Simulation summary

[SevenNet-0 (machine-learned potential)] Cd2BiSbGa2S8 (space group C2) (remark: doubtful: the cell and its end members may not have kept one structure): ΔH_mix relative to CdBiGaS₄ (I4̄) and CdSbGaS₄ (I4̄) = -0.850 meV atom⁻¹
[HSE06] ordered W₀.₅Mo₀.₅Se₂ (space group P6̄m2), Re atom occupying a Mo lattice site, 1 in 4 (remark: doubtful): net μ_spin per cell = 0.965 μB
[r²SCAN] Li₂O₃Si(110) slab (space group Cmc2₁), 14.0 Å film: surface energy = 1.09 J/m2
[PBEsol] Se(110) slab (space group Pbam), 7.2 Å film (remark: doubtful): N(E) within ~0.2 eV of E_F = 0.445 states/eV per atom
[PBE] tetragonal LaC2 (space group I4/mmm): cell length a = 3.951 Å, c-axis length = 6.575 Å, crystal density = 5.271 g/cm³, average nearest-neighbour interatomic distance = 1.743 Å, separation of the closest pair of atoms = 1.295 Å [experiment: a = 3.934, c = 6.572 Å (diffraction), density = 5.29 g/cm³ (tetragonal, 298 K)]
[PET-OMAD-S (machine-learned potential)] WC-type MoP(112̄0) slab, 11.2 Å film: surface energy = 2.53 J/m2
[PBE] Ti, (101̄0) thin film, about 14 Å thick: cell length a = 2.832 Å, lattice constant b = 4.581 Å, average nearest-neighbour interatomic distance = 2.663 Å, separation of the outermost nuclei along the surface normal = 12.93 Å
[TPSS] RbO (space group Immm), (100) surface, 10.4 Å film: ionisation energy = 2.00 eV